r2SCAN0 gives ordered Ge0.5Si0.5O2 in P21 a theoretical Eg (direct) of 7.573 eV. DFT-PBE predicts that SiWO5 in I4mm (external pressure of 9 GPa) has a length of lattice vector a of 4.903 angstrom, a unit-cell parameter c of 8.275 angstrom, a crystallographic density Dx of 4.874 g/cm³, an average nearest-neighbor distance ⟨dNN⟩ of 1.695 angstrom and an average distance from the Si site to its 5 nearest neighbors of 1.686 angstrom. GFN1-xTB (tight binding) gives silicon-II (under biaxial strain of +1% in the (001) plane) a V/N of 16.9 Å3/atom. When unstrained Si (Fd-3m) is measured, the volume is 20.02 Å³/atom (diffraction). HSE06@PBE predicts that K3ZnH5 in I4/mcm (+0.75% biaxial strain in the (001) plane) has a theoretical Eg (direct) of 4.849 eV. r2SCAN+rVV10 gives ScGe2SbS5 in P3m1 a theoretical Eg (direct) of 0.910 eV. DFT (LDA) predicts that ZrSnS2Se2 in Cm (under biaxial strain of +1.2% in the (100) plane) has an energy relative to the unstrained structure of 2.474 meV/atom and a mean in-plane normal stress in the tension-positive convention of 1.364 GPa. DFT-PBE gives G-phase Ta6Co16Si7 a theoretical band gap on the k-point mesh, which may exceed the true gap (0 if below 0.1 eV) of 0.00 eV. GW (G0W0@PBE) gives chalcopyrite magnesium silicon nitride a theoretical energy band gap of 4.89 eV. Experiment gives MgSiN2 (wurtzite-type superstructure, orthorhombic, Pna21) a band gap of 5.6 eV (powder, X-ray absorption and emission spectroscopy). GW (G0W0@PBE) predicts that SnGeSSe in Pmc21 (+2% biaxial strain in the (001) plane) has a theoretical energy band gap of 0.99 eV. DFT-PBE gives iron platinum (FePt) in Pm-3m (in the FeCo lattice) (remark: doubtful; without LO-TO splitting) a highest phonon wavenumber at q = 0 (without LO–TO splitting) of 280 cm⁻¹. AM05 predicts that SrIn2TiO6 in R32 (in the SrLa2TiO6 lattice) has a directionally averaged hole effective mass (harmonic mean) of 0.888 m₀. DFT (LDA) gives Sc2BN3 in P-3m1 a DOS within ~0.2 eV of EF of 0.018 states/eV per atom.